Simulation summary

[PBE] orthorhombic TaMo (1 0 0) (Cmmm), 4.9 Å slab: DOS within ~0.2 eV of EF = 1.540 states/eV per atom
[MACE-MPA-0 (machine-learned potential)] rhombohedral CdZnO2 (R3m), As_O (next to 3 Cd and 1 Zn), 1-in-14 replacement: ΔE_sub = 4.12 eV
[rev-vdW-DF2] H2FeO2 (P-3m1): mean atomic volume = 8.0 A^3/atom [experiment: H2FeO2 (Cmcm): volume 7.45 Å³/atom (diffraction)]
[PET-OMAD-S (machine-learned potential)] rhombohedral Mg4SnSi3N8 (R3m): mean atomic volume = 11.6 A^3/atom